DFT results

formula  space group  system  theory  remark  ionization energy [eV]  experiment
SrFI  -  2D sheet  r2SCAN meta-GGA  -  7.1  -
BVS₄  I4̄  (100)-oriented surface, 5.0 Å thick film  DFT (PBEsol)  -  5.9  -
VCoSi  F4̄3m  (110)-oriented surface, 11.5 Å thick film  r2SCAN meta-GGA  -  4.5  -
magnesium metasilicate  C2/m  (001)-oriented surface, 11.1 Å thick film  HSE06@PBE  -  7.4  -
stishovite (SiO2)  P42/mnm  (110) surface, 12.0 Å film  HSE06@PBE  -  9.4  SiO2 (amorphous): ionisation energy 9.4 eV
PbSn₃O₈  Cmmm  (010)-oriented surface, 6.9 Å thick film  DFT (PBE)  -  7.6  -
ordered SnS₀.₅Te₀.₅  R3̄m  (112̄0)-oriented surface, 4.3 Å thick film  DFT (PBEsol)  -  4.8  -
PbCdSeTe  R3m  (112̄0)-oriented surface, 6.4 Å thick film  HSEsol  -  5.4  -
AlTaO4  C2/m  (100) surface, 11.6 Å film  HSE06@PBE  -  8.8  -
ordered Sn₀.₅Ge₀.₅O₂  Cmmm  (100)-oriented surface, 12.9 Å thick film  PBE+D3  -  7.8  -
Ga₃Te₂Se  Cm  2D sheet, 1-layer  HSE06@PBE  -  5.5  -
ordered Ba₀.₅Ca₀.₅F₂  R3̄m  (112̄0)-oriented surface, 6.2 Å thick film  optB88-vdW  -  6.5  -
cadmium hafnate  C2/m  (001)-oriented surface, 14.1 Å thick film  DFT-LDA  -  6.5  -
Cs2FI  P4/mbm  (100) surface, 4.4 Å film  DFT (PBEsol)  -  3.6  -
chloromagnesite (magnesium chloride)  -  2D sheet, 4-layer-thick film  DFT-LDA  -  8.2  -
tetragonal SrTiO3  I4/mcm  (100) surface, 8.2 Å film  DFT (PBE)  -  6.1  SrTiO3 (cubic perovskite, Pm-3m): ionisation energy 7.5 eV ((001) face, photoelectron spectroscopy)
rock-salt PbTe  Fm-3m  (110) surface, 11.6 Å film  WC  -  4.6  PbTe (Fm-3m): ionisation energy 5 eV (photoemission threshold)
ordered Cd₀.₂Zn₀.₈S  R3m  (112̄0)-oriented surface, 7.7 Å thick film  DFT (PBEsol)  -  6.1  -
Cs₃Rb₃Cl₃IBr₂  Cmm2  (100)-oriented surface, 8.7 Å thick film  r2SCAN meta-GGA  -  5.3  -
BaCdSbF  P4/nmm  (100)-oriented surface, 9.1 Å thick film  HSE06@PBE  -  3.4  -
Rb₂SnO₂  P2₁2₁2₁  (100)-oriented surface, 5.9 Å thick film  r2SCAN+D3(BJ)  -  3.0  -
gallium oxide  R3̄  (112̄0)-oriented surface, 10.2 Å thick film  r2SCAN+D4  doubtful: the cell isn't fully relaxed  8.0  -
2H-molybdenum ditelluride  P6₃/mmc  2D sheet, 4-layer-thick film  rev-vdW-DF2  -  5.0  MoTe2 (P63/mmc): ionisation energy 4.9 eV ((0001) face, photoemission)
In10AlGaTe12  -  sheet  rSCAN  doubtful  5.6  -